Calculated properties

| formula | symmetry | system | functional | remark | result | experiment |
|---|---|---|---|---|---|---|
| rhombohedral CdH12TeO9 | R3, no. 146 | - | HSE06 hybrid DFT | - | computed energy gap 5.8 eV | - |
| Ga2STe2 | Imm2 | -0.75% biaxial strain in the (100) plane | DSH | - | computed direct band gap 2.609 eV | - |
| hexagonal SiO2 | P6_322, no. 182 | -2.4% uniaxial strain along [11-20], other dimensions held | r2SCAN meta-GGA | - | computed energy gap 6.2 eV | unstrained SiO2 (quartz, P3121): band gap = 9.0 eV (approximate) |
| cubic hafnium zirconium iridium boride HfZrIr6B | F-43m, no. 216 | +1.5% biaxial strain in the (001) plane | r2SCAN meta-GGA | - | density ρ 17.82 g/cm^3; mean NN distance 2.259 angstrom; min. Hf–1NN distance 2.857 angstrom; longest center-to-vertex distance in the Hf coordination polyhedron 2.896 angstrom; ε_zz (z normal to the (001) plane) -1.209 % | - |
| NbSn2S6 | R-3 | - | rVV10 | without LO-TO splitting | top zone-centre optical mode 323 cm⁻¹ | - |
| orthorhombic niobium molybdenum oxide Nb2MoO8 | Cmm2, no. 35 | - | B3LYP | - | computed energy gap 2.8 eV | - |
| rhombohedral francium calcium phosphide Fr4CaP2 | R-3m, no. 166 | - | r2SCAN meta-GGA | - | K_0 11 GPa | - |
| cubic LaHg2Zn intermetallic | Fm-3m, no. 225 | - | DFT (PBEsol) | - | G_H 8.92 GPa; polycrystalline Young's modulus (Hill) 25.64 GPa; c11 84.22 GPa; c12 61.25 GPa; c44 7.52 GPa; Poisson's ratio (Voigt–Reuss–Hill average) 0.438 | - |
| rhombohedral cobalt tin fluoride CoSnF6 | R-3, no. 148 | - | N12 | - | average volume per atom 14 Å^3/atom | volume = 13.65 Å³/atom (diffraction) |
| orthorhombic CoPd2 intermetallic | Immm, no. 71 | - | r2SCAN meta-GGA | - | density of states within about 0.2 eV of the Fermi energy 0.613 states/eV per atom; avg. Fermi velocity v_F 4.923 10⁵ m/s; spin polarisation in the vicinity of the Fermi level -59.82 %; max. atomic spin moment m_s 2.244 Bohr magnetons | - |
| half-Heusler ZrNiSn | F-43m, no. 216 | - | DFT (PBEsol) | - | average volume per atom 19 Å^3/atom | volume = 19.04 Å³/atom (diffraction) |
| orthorhombic barium manganese sulfide Ba2MnS3 | Pnma, no. 62 | on the lattice of Ba2ZnS3 | HSE06 hybrid DFT | - | mean NN distance 2.655 angstrom; average of the 4 shortest interatomic distances from the Mn site 2.422 angstrom | - |
| orthorhombic yttrium carbide YC | Cmcm, no. 63 | - | optB88-vdW | - | formation enthalpy -0.1 eV atom⁻¹ | - |
| rhombohedral aluminum copper sulfide AlCuS2 | R-3m, no. 166 | - | r2SCAN meta-GGA | - | average volume per atom 18 Å^3/atom | AlCuS2 (I-42d): volume = 18.38 Å³/atom (diffraction) |
| rock-salt RbF | - | -1% uniaxial strain along [110] | HSEsol | - | computed direct band gap 7.776 eV | unstrained RbF (Fm-3m): band gap = 10.3 eV |
| V2MoTe6 | C2/m | +1.5% uniaxial strain along [100], other dimensions held | r2SCAN+D3(BJ) | doubtful | density of states within about 0.2 eV of the Fermi energy 0.353 states/eV per atom | - |